Calculated properties

Crystal & Space group & System & Method & Calculated smallest direct gap [eV] & measured \\
\hline
Al3AsP2 & P3m1 & - & GW (G0W0 from LDA) & 2.872 & - \\
LiGaS2 & R3m & - & HSE06@PBE & 1.709 & LiGaS2 (Pna21): optical gap 4.02 eV (at 80 K, from a Tauc plot of absorption, on a single crystal) \\
S3SeSn2 & P3m1 & external pressure of 1 GPa & HSE06@PBE & 1.676 & - \\
MoSTe & P-3m1 & - & HSE06 & 1.874 & - \\